Crystal & Space group & Functional & Remark & Cell volume per atom [Å³ per atom] & expt. \\
\hline
cubic cesium lead chloride & Pm-3m & PBEsol & - & 35.3 & volume 35.22 Å³/atom (diffraction) \\
silver (Ag) & - & PBEsol & - & 16.6 & volume 17.06 Å³/atom (diffraction) \\
TlGaSeTe & R3m & MACE-MPA-0+D3(BJ) (machine-learned potential) & doubtful: it relaxed to a cell whose proportions differ from the given one's by over 8% & 28.6 & - \\
BiSbTe₃ & R-3m & r2SCAN+D4 & - & 34.1 & - \\
ZnCdGeSiO₆ & Pc & MACE-MPA-0 (machine-learned potential) & - & 9.7 & - \\
Ga₂AsP & Cm & MACE-MPA-0+D3(BJ) (machine-learned potential) & - & 21.6 & - \\
Pt4Bi5P3 & R3 & PBE & - & 22.2 & - \\
TiMo & Cmmm & PET-OMat-S (machine-learned potential) & - & 15.9 & - \\
vacancy-ordered double perovskite Cs2TeBr6 & Fm-3m & PET-OMAD-S (machine-learned potential) & - & 35.8 & volume 35.85 Å³/atom (diffraction) \\
lanthanum tantalate (LaTaO₄) & C2/c & MACE-MPA-0+D3(BJ) (machine-learned potential) & - & 13.8 & LaTaO4 (Cmc21): volume 13.63 Å³/atom (diffraction) \\
SrCl2 & P-62m & PBEsol & - & 24.5 & SrCl2 (Fm-3m): volume 28.30 Å³/atom (diffraction) \\
aluminum (Al) & - & r2SCAN+D3(BJ) & - & 15.7 & volume 16.41 Å³/atom (diffraction) \\
orthorhombic tridymite (silica) & C222₁ & PBEsol & - & 15.2 & volume 15.08 Å³/atom (diffraction) \\
YLuSi₂O₇ & C2 & PBEsol & - & 12.8 & - \\
FeNiTlTe₂ & F222 & PBEsol & - & 22.3 & - \\
CsKH₂F₄ & I422 & RPBE & - & 19.1 & - \\
germanium (Ge) & - & PBEsol & - & 22.8 & volume 22.63 Å³/atom (diffraction) \\
Sc₄InGa₃N₈ & P2/m & r2SCAN & - & 11.0 & - \\
BaSrZrTiO₆ & Pmm2 & rigid-ion Morse (force field) & doubtful & 13.5 & - \\
Ga₃AlP₃Sb & Pmm2 & PBEsol & - & 22.1 & - \\
MoReS₄ & Pm & r2SCAN+D3(BJ) & - & 17.7 & - \\
Cs₃RbAs₄O₈ & Pm & MACE-MPA-0+D3(BJ) (machine-learned potential) & - & 22.0 & - \\
fluorite-type magnesium fluoride & - & vdW-DF-cx & - & 10.4 & MgF2 (P42/mnm): volume 10.73 Å³/atom (diffraction) \\
Hf₂ZrTiO₈ & Pmm2 & PBE & - & 20.1 & - \\
PbSO3 & P21/m & r2SCAN & - & 14.7 & volume 14.77 Å³/atom (diffraction) \\
Re₂Cr & P-3m1 & MACE-MPA-0 (machine-learned potential) & - & 14.2 & - \\
Cd₂STe & P3m1 & vdW-DF-cx & - & 30.1 & - \\
HfTiSi4 & P2/c & PBEsol & - & 14.8 & - \\
Na2TaNbO6 & R3 & PBE & - & 12.3 & - \\
SnGe2SeTe2 & P3m1 & PET-MAD-S 1.6 (machine-learned potential) & - & 28.3 & - \\
Hf2ZrSTe4Se & Cm & rev-vdW-DF2 & - & 28.3 & - \\
Hf3W3Bi2 & R32 & PET-OMAD-S (machine-learned potential) & - & 19.1 & - \\